Calculated properties

Task: estimate the LAK result for hexagonal AuCuGa₂O₄ (gold copper gallium oxide) in P-6m2, no. 187.
Answer: volume 12.0 Å³/atom

Task: estimate the rVV10 result for SnSeTe in P-3m1 (+3% biaxial strain in the (0001) plane, other dimensions held) (remark: without LO-TO splitting).
Answer: highest zone-center phonon 135 cm-1

Q: What does DFT (r2SCAN) give for AgGaGeSeS3 in P1?
A: The static dielectric constant is 8.9.

Task: estimate the hybrid DFT (HSE06) result for TaVAu6 in Cmmm.
Answer: formation energy -0.07 eV/atom

Q: What does DFT (PBEsol) give for monoclinic CdZn₃Se₂Te₂ in Pm, no. 6 (-3.6% biaxial strain in the (010) plane) (remark: without LO-TO splitting)?
A: The highest zone-center phonon is 229 cm-1.

Q: What does RPA@r2SCAN give for hexagonal MoTiSe₄ (molybdenum titanium selenide) in P-6m2, no. 187?
A: The formation energy is -0.89 eV/atom.

Task: estimate the DFT (PBEsol) result for Sc2RuAgC in P4/mmm.
Answer: bulk modulus 141 GPa

Task: estimate the SevenNet-0 (machine-learned potential) result for trigonal CaZrP₂O₈ in P-3m1, no. 164 (remark: without LO-TO splitting).
Answer: highest zone-center phonon 1168 cm-1

Task: estimate the optB88-vdW result for hexagonal NaAlSi (sodium aluminum silicide) in P-6m2, no. 187.
Answer: lowest optical phonon at the zone centre (negative if imaginary) 117.3 cm⁻¹

Task: estimate the SOGGA11 result for triclinic RuPb₄P₄ (ruthenium lead phosphide) in P1, no. 1.
Answer: volume 24.0 Å³/atom

Task: estimate the DFT (PBEsol) result for trigonal Ga₃AlN₂P₂ in P3m1, no. 156 (+1.5% uniaxial strain along [11-20]).
Answer: density of states within about 0.2 eV of the Fermi level 0.084 states/eV per atom, energy relative to the unstrained cell 1.298 meV/atom and uniaxial stress, positive in tension 1.876 GPa

Task: estimate the PBEsol+D3 result for rhombohedral CdZn₄Se₃Te₂ in R3m, no. 160 (remark: doubtful: it includes the strain energy of another functional's geometry).
Answer: formation energy -0.37 eV/atom

Task: estimate the DFT (PBEsol) result for rhombohedral CaHgI₂ (calcium mercury iodide) in R-3m, no. 166.
Answer: formation energy -1.28 eV/atom

Q: What does DFT (PBEsol) give for monoclinic SrInClBr₂ in P2₁/m, no. 11?
A: The lowest optical phonon at the zone centre (negative if imaginary) is 27.64 cm⁻¹, the mean electronic relative permittivity is 4.069 and the long-wavelength refractive index (mean over directions) is 2.017.

Task: estimate the DFT (PBEsol) result for monoclinic Y₆AlGaSe₄ (yttrium aluminum gallium selenide) in C2/m, no. 12 (+1.5% biaxial strain in the (001) plane) (remark: without LO-TO splitting).
Answer: highest zone-center phonon 293 cm-1

Q: What does r2SCAN-L give for tetragonal RbScO₂ (rubidium scandium oxide) in P4/nmm, no. 129?
A: The volume is 17.5 Å³/atom.
In the lab, RbScO2 (P63/mmc) shows a volume of 14.63 Å³/atom (diffraction).

Q: What does hybrid DFT (HSE06) give for trigonal ScLaAl₂Si₂ (scandium lanthanum aluminum silicide) in P-3m1, no. 164?
A: The formation energy is -0.61 eV/atom.

Q: What does PBEsol+DMFT give for Sc3Pd2Ga3Si in P-62m?
A: The calculated band gap is 0.00 eV.

Task: estimate the DFT (r2SCAN) result for monoclinic PbBiO₂F in P2₁/m, no. 11 (+1.5% uniaxial strain along [001]) (remark: without LO-TO splitting).
Answer: highest zone-center phonon 486 cm-1

Task: estimate the hybrid DFT (HSE06) result for Sc6As2PSb3 in C2/m.
Answer: formation energy -1.37 eV/atom

Task: estimate the DFT (r2SCAN) result for monoclinic In₄Br₃Cl in Cm, no. 8.
Answer: volume 32.0 Å³/atom

Task: estimate the PET-OMat-S (machine-learned potential) result for cubic NaCaBi intermetallic in F-43m, no. 216.
Answer: lowest optical phonon at the zone centre (negative if imaginary) 129.9 cm⁻¹, mean lattice thermal conductivity at 300 K 3.503 W/(m K) and mean lattice thermal conductivity at 300 K with a single isotope of each element 3.520 W/(m K)

Q: What does SOGGA give for tetragonal barium titanium selenide (BaTiSe₃) in P4mm, no. 99?
A: The formation energy is -1.43 eV/atom.

Task: estimate the DFT (r2SCAN) result for orthorhombic Rb₂NaAgTiSe₄ in C222, no. 21.
Answer: lattice constant a 6.832 Å, lattice constant b 13.72 Å, lattice constant c 6.075 Å, density 3.880 g/cm³, mean distance to the nearest neighbour 2.751 Å and shortest distance from Se to its first shell of neighbours 2.415 Å